Computed values

Q: What does r2SCAN give for NaPaO3 in Pm-3m?
A: The volume per atom is 16.2 Å³ per atom.

Q: What does r2SCAN give for Li2SrSnO4 in I-42m?
A: The volume per atom is 12.7 Å³ per atom.

Q: What does r2SCAN give for Ba3TcO6 in C2/m?
A: The volume per atom is 16.8 Å³ per atom.

Q: What does r2SCAN give for rhombohedral Bi2Te3 in R-3m?
A: The volume per atom is 36.5 Å³ per atom.
Experimentally, it has a volume of 33.95 Å³/atom (diffraction).

Task: estimate the r2SCAN+rVV10 result for ZrTeSe in P2<sub>1</sub>/m.
Answer: volume per atom 28.9 Å³ per atom

Q: What does r2SCAN+rVV10 give for CuAu-ordered copper indium diselenide?
A: The volume per atom is 24.2 Å³ per atom.
Experiment gives CuInSe2 (I-42d) a volume of 24.30 Å³/atom (293 K, diffraction).

Q: What does r2SCAN+U give for CaFeF<sub>5</sub> in P2<sub>1</sub>/c?
A: The volume per atom is 14.2 Å³ per atom.
Measurements on it find a volume of 14.11 Å³/atom (diffraction).

Q: What does r2SCAN give for Ba<sub>2</sub>ScPt<sub>7</sub>As<sub>3</sub> in I-4m2?
A: The volume per atom is 19.8 Å³ per atom.

Task: estimate the r2SCAN+U result for Y<sub>3</sub>MoO<sub>6</sub> in R-3.
Answer: volume per atom 14.2 Å³ per atom

Task: estimate the r2SCAN result for Co<sub>4</sub>Ga<sub>3</sub>Ge in Im-3m (spin polarization neglected).
Answer: volume per atom 11.5 Å³ per atom

Task: estimate the HSE06+D3 result for Sn4S5 in I4/m.
Answer: volume per atom 23.1 Å³ per atom

Task: estimate the r2SCAN result for W2Si in Fddd.
Answer: volume per atom 14.4 Å³ per atom